Computed values

Within DFT (LDA), GaAlIn2Te4 in Cm is found to have a ΔHf of -0.27 eV per atom.

AlZrC2 in P4/mmm was studied in SevenNet-0 (machine-learned potential) (remark: without LO-TO splitting), where its ω_max(Γ) equals 725 cm-1.

Within DFT-PBEsol, mohite (dicopper tin trisulfide) (-0.5% uniaxial strain parallel to [001]) (remark: without LO-TO splitting) is found to have an ω_max(Γ) of 347 cm-1.

Within DFT-HSE06, scheelite-type scandium orthovanadate in I41/a (biaxially strained by +1.5% in the (001) plane, cell otherwise fixed) is found to have a computed energy gap of 3.94 eV. In the lab, unstrained ScVO4 (I41/amd) shows an optical gap of 3.49 eV (77 K, lowest band of the luminescence excitation spectrum).

Within AM05, Zn4W2Ti5Sc in I4/mmm is found to have a D(E) averaged from about 0.4 eV below to about 0.4 eV above EF of 0.958 states/eV per atom, a spin polarisation near the Fermi level of -0.81 % and a maximum site-projected spin moment of 0.292 μ_B.

Within r2SCAN+D3(BJ), NS2O in P-1 (remark: doubtful) is found to have a mean atomic volume of 18.4 Å3/atom.

Within HSE12, Mo4Ta2Nb3 in P-3m1 is found to have a computed energy gap of 0.00 eV.

Within GW (G₀W₀@r2SCAN), Sr2Ca4TeSe5 in C2 (+2.25% shear strain between [100] and [010]) is found to have a computed energy gap of 3.62 eV.